With DFT (PBEsol), we obtain for MgCd2Te3 (magnesium cadmium telluride) (space group P3m1, #156) a computed E_gap of 0.88 eV.

Calculations on HfSn3O8 (hafnium tin oxide) (space group P-42m, #111) with GW (G0W0 from PBE) yield a computed E_gap of 3.00 eV.

With DFT-LDA, we obtain for YSiGeNbS8 (space group I-4m2, #119) a computed E_gap of 0.56 eV.

With DFT (PBEsol), we obtain for the Ni-Cu-Al compound NiCu3Al8 (space group C2, #5) a computed E_gap of 0.00 eV.

Calculations on BiSbTe3 (space group Cm, #8) with DFT-LDA (remark: doubtful: the gap is so narrow that the bands may be crossed or inverted) yield a computed E_gap of 0.07 eV.

Calculations on the Ru-Ni compound RuNi (space group R-3m, #166) with DFT-LDA yield a computed E_gap of 0.00 eV.

With DFT-LDA, we obtain for the Ti-Mo compound TiMo (space group R-3m, #166) a computed E_gap of 0.00 eV.

Calculations on NbMnB4 (niobium manganese boride) (space group Pmmm, #47) (uniaxial [010] strain of -3%) with DFT (PBEsol) yield a computed E_gap of 0.00 eV.

With PBE+D3(BJ), we obtain for ReSSe (space group P-1, #2) (biaxially strained by -2% in the (001) plane) a computed E_gap of 1.10 eV. Experiment gives unstrained ReSSe (alloy, P-1) an optical gap of 1.39 eV (exciton peak in optical absorption).

Calculations on ordered W0.5Mo0.5S0.75Se1.25 (space group P3m1, #156) (under an applied pressure of 6 GPa) with HSE06@PBE yield a computed E_gap of 0.76 eV.

Calculations on the Hf-Ga compound Hf5Ga3 (space group P63/mcm, #193) (biaxially strained by -2.4% in the (0001) plane) with DFT (PBEsol) yield a computed E_gap of 0.00 eV.

Calculations on a two-dimensional structure of SnSeTe (in-plane ε_xx = ε_yy = +1.2%) with DFT-LDA yield a computed E_gap of 0.00 eV.

Calculations on Na2CaNI (space group P4/mmm, #123) (uniaxial [100] strain of +1.5%) with DFT (PBEsol) yield a computed E_gap of 0.00 eV.

Calculations on monteponite (cadmium oxide) (under an applied pressure of 3 GPa) with DFT (PBEsol) yield a computed E_gap of 0.00 eV. Experiment gives CdO (Fm-3m) at ambient pressure an optical gap of 2.5 eV.

With B3LYP, we obtain for open-framework silicon (Si24) a computed E_gap of 1.73 eV. Experiment gives it a band gap of 1.29 eV (powder, optical absorption edge).

With HSE06 hybrid DFT, we obtain for FeB2N3 (space group R32, #155) (ferromagnetic configuration) a computed E_gap of 0.71 eV.

With DFT-LDA, we obtain for InScO3 (indium scandium oxide) (space group R32, #155) (under +2.25% shear between [1-100] and [0001]) a computed E_gap of 2.85 eV.

With DFT (PBE), we obtain for the Li-Rh-Al compound LiRhAl2 (space group Fm-3m, #225) (biaxially strained by -1% in the (001) plane) a computed E_gap of 0.00 eV.

Calculations on PbSrTi2O6 (space group P4mm) with WC yield a computed E_gap of 1.85 eV. When Pb0.5Sr0.5TiO3 (alloy) is measured, the optical gap is 3.55 eV (film).

Calculations on AlGaAs2 (space group Cm) with DFT-LDA yield a computed E_gap of 0.74 eV.

Calculations on B1 aluminum nitride (uniaxial [111] strain of -1%) with GW (G0W0 from PBE) yield a computed E_gap of 5.91 eV. Experimentally, unstrained AlN (P63mc) has a band gap of 6.28 eV.

Calculations on K2NaCl3 (potassium sodium chloride) (space group P-3m1, #164) (P-3m1 ordered phase, 33% dissimilar pairs) with HSE06@PBE yield a computed E_gap of 6.23 eV.

Calculations on NbOTe (space group Pmn21, #31) (under an applied pressure of 5 GPa) with DFT (PBEsol) yield a computed E_gap of 0.00 eV.

Calculations on cubic germanium telluride with WC yield a computed E_gap of 0.21 eV. Experimentally, GeTe (distorted rock salt, R3m) has a band gap of 0.6 eV.

Calculations on Y2MgSe4 (space group Fd-3m) with HSE06@PBE yield a computed E_gap of 2.25 eV.

With r2SCAN meta-GGA, we obtain for Ge9SnSi2 (space group Cm, #8) (uniaxial [010] strain of +3%) a computed E_gap of 0.00 eV.

Calculations on KYS2 (potassium yttrium sulfide) (space group R-3m, #166) with DFT-LDA yield a computed E_gap of 2.02 eV. In experiments on KYS2 (R-3m), the band gap is 4.01 eV (doped, band edge in photoluminescence excitation).

Calculations on Na4SeSO8 (space group F222, #22) (uniaxial [100] strain of -1.2%) with r2SCAN meta-GGA yield a computed E_gap of 4.67 eV.

With HSE06@PBE, we obtain for TlSe-type thallium indium disulfide (space group I4/mcm, #140) (under +3% shear between [001] and [100]) a computed E_gap of 1.43 eV. In experiments on unstrained TlInS2 (C2/c), the band gap is 2.2 eV (indirect).

With DFT (PBEsol), we obtain for HAlO2 (space group Pa-3) (+0.8% uniaxial strain along [001]) a computed E_gap of 5.35 eV.

With r2SCAN meta-GGA, we obtain for FeCo3GeSi3 (space group R3) a computed E_gap of 0.00 eV.

Calculations on Cd3SnTe4 (cadmium tin telluride) (space group P4/mmm, #123) with DFT (PBE) yield a computed E_gap of 0.00 eV.